Computed values

Crystal & Space group & Theory & Remark & ΔE$_f$ [eV atom⁻¹] & experimental value \\
\hline
LaNiRhSn$_2$ intermetallic & #129 & TM & - & -0.76 & - \\
NpNi$_2$Sn$_2$ intermetallic & #139 & DFT-LDA & doubtful: it includes the strain energy of another functional's geometry & 0.19 & - \\
niobium manganese arsenide NbMnAs & #189 & DFT (PBEsol) & not the ground state & -0.48 & - \\
cubic RbCdCl$_3$ & #221 & r2SCAN meta-GGA & - & -1.73 & RbCdCl3 (Pnma): formation enthalpy = -856.3 kJ/mol (by solution calorimetry) \\